First-principles data

We ran LDA on L12 YPd₃ (Pm3̄m) (in the NpPd₃ lattice) and found that its calculated electronic band gap is 0.0 eV. Measurements on unstrained YPd3 (Pm-3m) find a band gap of 0 eV (a metal, no gap). When ordered Zr₀.₇₅Ti₀.₂₅O₂ (I4̄2m) (-0.8% biaxial strain parallel to (001)) is calculated with HLE17, the calculated electronic band gap is 3.5 eV. When Pb₂SnNb₃O₉ (Cmmm) (+1.12% shear deformation between [100] and [001]) is calculated with r2SCAN, the calculated electronic band gap is 0.0 eV. We ran HSE03 on C₁₀H₆N₄O₄ (Fmmm) (at 0.5 gigapascals) and found that its calculated electronic band gap is 2.7 eV. We ran DD-PBE0 on hexagonal La₂O₃ (+2.4% shear deformation between [0001] and [11̄00]) and found that its calculated electronic band gap is 5.7 eV. In the lab, unstrained La2O3 (P-3m1) shows a band gap of 6.0 eV (indirect, approximate). When C₆FI₂N₃O₆ (C2) ([001] axis strained uniaxially by +2%) is calculated with B1WC, the calculated electronic band gap is 3.2 eV. When MgTiBr₆ (R3̄) is calculated with GW (G0W0@PBE), the calculated electronic band gap is 2.9 eV. When KLuTe₂ (P6₃/mmc) is calculated with CAM-B3LYP+SOC, the calculated electronic band gap is 4.4 eV. We ran LDA on C₄H₇BrINTe₂ (Cc) (at 9 gigapascals) and found that its calculated electronic band gap is 1.1 eV. When Mn₃IrRhSe₈ (Cm) (at 1 gigapascals) is calculated with HSE06 (remark: not the ground state), the calculated electronic band gap is 0.0 eV. When CsNa₂P (R3m) is calculated with HSE06, the calculated electronic band gap is 0.6 eV. We ran r2SCAN on B6As5Sb (Cm) (-2% biaxial strain in the (001) plane) and found that its calculated electronic band gap is 0.8 eV. When Al2LaSi2 (P4/mmm) is calculated with HSE12s, the calculated electronic band gap is 0.0 eV. When Sc2Ti6N (Fm-3m) is calculated with HSE06, the calculated electronic band gap is 0.0 eV. We ran evGW0@r2SCAN on SbN₉ (R3̄) (at 0.5 gigapascals) and found that its calculated electronic band gap is 5.1 eV. When TiTa₃SSe₇ (Pm) is calculated with rev-vdW-DF2, the calculated electronic band gap is 0.0 eV. When C₃H₉In (P4₂/n) (at 1.5 gigapascals) is calculated with rVV10, the calculated electronic band gap is 3.6 eV. We ran AM05 on ordered Zr₀.₅Ti₀.₅PdSi (R3m) ((112̄0) biaxial strain, ε_∥ = +2.4%, ε_⊥ = 0) and found that its calculated electronic band gap is 0.6 eV. When La₂GeBr₂ (P3̄m1) is calculated with LAK, the calculated electronic band gap is 0.6 eV. When In₄N₂PAs (Pm) is calculated with PBEsol, the calculated electronic band gap is 0.0 eV. When LaYNi₄Si₄ (Cmmm) is calculated with HSE06, the calculated electronic band gap is 0.0 eV. We ran HSE06 on MnTiCl₆ (R3̄) (+2.25% shear deformation between [112̄0] and [0001]) and found that its calculated electronic band gap is 2.8 eV. When NaBiS₂ (I4₁/amd) ([110] axis strained uniaxially by +1%) is calculated with HSE06@PBE, the calculated electronic band gap is 1.2 eV. In the lab, NaBiS2 (alloy, Fm-3m) shows a band gap of 1.4 eV (nanostructure, optical absorption). We ran HSEsol on Hg₂SnSTeSe (Cmcm) and found that its calculated electronic band gap is 0.0 eV. When Bi₂S₃ (P4̄2₁c) is calculated with sX-LDA, the calculated electronic band gap is 1.5 eV. In experiments on Bi2S3 (orthorhombic, Pnma), the band gap is 1.3 eV. We ran PBEsol on Ta₄Hf₅ (P3̄m1) and found that its calculated electronic band gap is 0.0 eV. When NiGe (C2/m) (+1.5% biaxial strain in the (001) plane) is calculated with r2SCAN, the calculated electronic band gap is 0.0 eV. When Ca₈Pd₅AuZn₂ (Fmm2) (33% unlike-species pairs, Fmm2 ordering) is calculated with HSE06, the calculated electronic band gap is 0.0 eV. We ran TM on NbAl₆ (C2/m) and found that its calculated electronic band gap is 0.0 eV. We ran HSE06 on Hf3Ta3Si4 (Amm2) and found that its calculated electronic band gap is 0.0 eV. We ran vdW-DF-C09 on NiGe2 (C2/m) and found that its calculated electronic band gap is 0.0 eV. We ran PBEsol+SOC on Ba₃In₂Se₆ (I4/mmm) and found that its calculated electronic band gap is 0.0 eV.